Calculated properties

With PET-OMAD-S (machine-learned potential), we obtain for Hf2Ta7C6 (P1) a bulk elastic modulus of 233 GPa.

Calculations on Ba2AlBi5 (I4mm) with PET-OMat-S (machine-learned potential) yield a bulk elastic modulus of 33 GPa.

Calculations on Mg2ScHg (I4/mmm) with PET-OMat-S (machine-learned potential) yield a bulk elastic modulus of 52 GPa.

With r2SCAN meta-GGA, we obtain for ordered LaPd2Sn1.5Si0.5 (P-4m2) a bulk elastic modulus of 104 GPa.

Calculations on TaAu5 (P4/mmm) with PET-OMat-S (machine-learned potential) yield a bulk elastic modulus of 143 GPa.

With PET-OMat-S (machine-learned potential), we obtain for Rb3Na3Cd6AsP5 (P31m) a bulk elastic modulus of 29 GPa.

With r2SCAN meta-GGA, we obtain for FeRhCo2 (P4/mmm) a bulk elastic modulus of 198 GPa.

With PBEsol0+SOC, we obtain for ScAsO3 (R3m) a bulk elastic modulus of 98 GPa.

Calculations on SrPb2Te3 (Immm) with r2SCAN meta-GGA yield a bulk elastic modulus of 40 GPa.

With r2SCAN meta-GGA, we obtain for LaCoAl6 (P4/mmm) a bulk elastic modulus of 91 GPa.

With DFT-LDA, we obtain for MnOs6Ga (P-6m2) a bulk elastic modulus of 379 GPa.

Calculations on ordered Mg0.2Zn0.8S0.6Se0.4 (R3m) with r2SCAN meta-GGA yield a bulk elastic modulus of 69 GPa.

Calculations on Bi2FeAlO6 (P4/mmm) with MACE-MPA-0 (machine-learned potential) yield a bulk elastic modulus of 134 GPa.

With SevenNet-0 (machine-learned potential), we obtain for Ga3Al2N4As (Cm) a bulk elastic modulus of 121 GPa.

Calculations on Au2AgSn (P4/mmm) with DFT (PBEsol) yield a bulk elastic modulus of 116 GPa.

When unstrained TiNiSn (F-43m) is measured, the bulk modulus is 124.9 GPa. With r2SCAN meta-GGA, we obtain for titanium nickel tin (TiNiSn) (F-43m) (lattice parameters set to ZrNiSn values) a bulk elastic modulus of 83 GPa.

Calculations on Fe5PtPd3Ni (P4mm) with SevenNet-l3i5 (machine-learned potential) yield a bulk elastic modulus of 132 GPa.

With PET-OMat-S+D3(BJ) (machine-learned potential), we obtain for ordered GaP0.5As0.5 (R-3m) a bulk elastic modulus of 67 GPa.

Calculations on ZrTiCu (Cmmm) with r2SCAN meta-GGA yield a bulk elastic modulus of 121 GPa.

Calculations on ZrCu2Ni2In (P-4m2) with PET-OMat-S (machine-learned potential) yield a bulk elastic modulus of 138 GPa.

Calculations on MgSn2Sb2 (R-3m) (on the lattice of MgSn2As2) with r2SCAN meta-GGA yield a bulk elastic modulus of 93 GPa.

With PET-MAD-S 1.6 (machine-learned potential), we obtain for BeZn3S4 (P-43m) a bulk elastic modulus of 79 GPa.

With PBEsol+D3, we obtain for ZnBi2Te (R3m) (lattice parameters set to ZnSb2Te values) a bulk elastic modulus of 58 GPa.

With DFT (PBEsol), we obtain for Ti2Fe2Rh2SiAl (P-4m2) (lattice parameters set to Ti2Fe2Rh2GaAl values) a bulk elastic modulus of 208 GPa.

With PET-MAD-S 1.6 (machine-learned potential), we obtain for Ag2CdSiS3Te (Cm) a bulk elastic modulus of 51 GPa.

With r2SCAN meta-GGA, we obtain for CsAuBr2I (I4/mmm) a bulk elastic modulus of 12 GPa.

With vdW-DF3-opt2, we obtain for RhGe2 (Fm-3m) a bulk elastic modulus of 132 GPa.

Calculations on Sr4PBr5 (C2/m) with r2SCAN meta-GGA yield a bulk elastic modulus of 19 GPa.

Calculations on PdAgGa2 (P4/mmm) with HSE06 hybrid DFT yield a bulk elastic modulus of 103 GPa.

With PET-OMat-S (machine-learned potential), we obtain for Ru4AgPt3Al8 (I4/mmm) a bulk elastic modulus of 180 GPa.

With MACE-MPA-0 (machine-learned potential), we obtain for Zr2Mn (I4/mmm) a bulk elastic modulus of 96 GPa.

Calculations on K2Te5 (C2/m) with PET-MAD-S 1.6 (machine-learned potential) yield a bulk elastic modulus of 17 GPa.